zinc-blende InSb, (110)-oriented surface, 14.1 Å slab / HSE03 / VBM depth below vacuum: 4.79 eV; vs lab value: ionisation energy = 4.84 eV (single crystal, (110) face, 1x1 surface)
B2 YZn in Pm-3m / rSCAN / volume per atom: 22.6 Å3/atom; vs lab value: volume = 22.56 Å³/atom (diffraction)
HfGe₂ in Cmcm, Ge-site Bi (6-fold site), 12.5% Bi substitution / PBEsol / length of lattice vector a: 3.886 Å / unit-cell edge length b: 14.96 Å / unit-cell parameter c: 3.845 Å / doped-site bond distance d_avg, averaged over the 6 nearest neighbours: 2.843 Å / volume change per atom: 6.577 %
B20 PtAl in P2₁3, Al-site Ga, 1 of 16 replaced / PBE / length of lattice vector a: 4.919 Å / doped-site bond distance d_avg, averaged over the 7 nearest neighbours: 2.652 Å / volume change per atom: 0.199 %
ordered Ga₀.₈₇₅Al₀.₁₂₅Sb₀.₂₅P₀.₁₂₅As₀.₆₂₅ in Pm / r2SCAN / average electron effective mass: 0.08 m0
CdCl2-type NiI₂, 2D sheet, 4 ML / rev-vdW-DF2 (remark: not the ground state) / calculated bandgap energy: 0.00 eV; vs lab value: NiI2 (R-3m): band gap = 2.03 eV (film, 1 layer, 2 K, scanning tunnelling spectroscopy)
ordered ThSe₀.₅S₂.₅ in Pm, 2D sheet, layer count 1 / r²SCAN+D3(BJ) / calculated bandgap energy: 2.02 eV
ordered Ga₀.₄Al₀.₆As in R3m / LDA / calculated bandgap energy: 0.70 eV